Computed values

- monoclinic InCu2ScO4 [#10]: B3LYP theoretical band gap 3.0 eV
- TaNbO5 [Pmn21], -1.5% biaxial strain in the (010) plane: HSE06@PBE theoretical band gap 4.2 eV
- orthorhombic ordered NbW0.5Mo0.5S4 [#25], -2% biaxial strain in the (010) plane: r2SCAN+D3(BJ) theoretical band gap 0.0 eV
- orthorhombic ordered Ge1.5Si1.5C [#25], +3.6% biaxial strain in the (001) plane: AM05 theoretical band gap 0.0 eV
- trigonal Al2Ga3InP6 [#156]: DFT (PBEsol) theoretical band gap 1.0 eV
- orthorhombic zinc orthostannate [#55], -0.5% biaxial strain in the (001) plane: LAK theoretical band gap 2.3 eV
- Zn6SeSTe4 [P3]: TPSS theoretical band gap 0.9 eV
- orthorhombic PbTiBa2O6 [#38], +1.5% biaxial strain in the (001) plane: DFT-LDA theoretical band gap 0.4 eV
- cubic cesium bismuthide [#225], at 2 GPa: DFT (PBE) theoretical band gap 0.7 eV; vs experiment: Cs3Bi (β, Fm-3m) at ambient pressure: band gap 0.55 eV
- TiBNP [P-6m2]: rev-vdW-DF2 theoretical band gap 0.0 eV
- CoSb3 [Im-3]: SCAN theoretical band gap 0.4 eV; vs experiment: band gap 0.03 eV (skutterudite, ultraviolet photoemission spectroscopy)
- CuAu-I Al0.5Ga0.5As: HSEsol theoretical band gap 1.6 eV